Simulation summary

At the HSE level, CdZnTe₂ (I-42d) shows a calculated Eg of 1.88 eV.

At the HSE level, YbGeN₂ (I-42d) shows a calculated Eg of 1.84 eV.

At the r²SCAN level, SrW₂O₇ (P2₁/c) shows a calculated Eg of 3.37 eV.

According to r2SCANh, Li₂GeO₃ (lithium metagermanate) (Cmc2₁) has a calculated Eg of 5.49 eV. When it is measured, the optical gap is 6.0 eV.

According to DD-r2SCANH with spin-orbit coupling, Li₅CuO₃ (Cccm) has a calculated Eg of 4.50 eV.

According to HSE, Ac₂Ge₃O₉ (I23) has a calculated Eg of 3.46 eV.

According to r2SCAN+U+rVV10, Ni14O13F2 (P-3m1) has a calculated Eg of 3.50 eV.

According to r2SCANh, SrZnTeO₅ (C2/c) has a calculated Eg of 3.51 eV.

According to r²SCAN, MgMnPd₂ (Pmma) has a calculated Eg of 0.00 eV.

At the r2SCAN+U level, Fe₅O₇ (Cm) shows a calculated Eg of 0.45 eV.

According to r²SCAN, CaRuInGe₂ (I4/mmm) has a calculated Eg of 0.00 eV.

At the r²SCAN level, LuFe₆Co₄Si₂ (Immm) shows a calculated Eg of 0.00 eV.

At the r²SCAN level, InTi₃N₃ (Pmmm) shows a calculated Eg of 0.00 eV.

At the r²SCAN level, NaLi₃S₂ (P-3m1) shows a calculated Eg of 4.33 eV.

According to r²SCAN, TiSi₂N₄ (Pnma) has a calculated Eg of 1.71 eV.

At the r²SCAN level, ZrCoPd2 (Pm) shows a calculated Eg of 0.00 eV.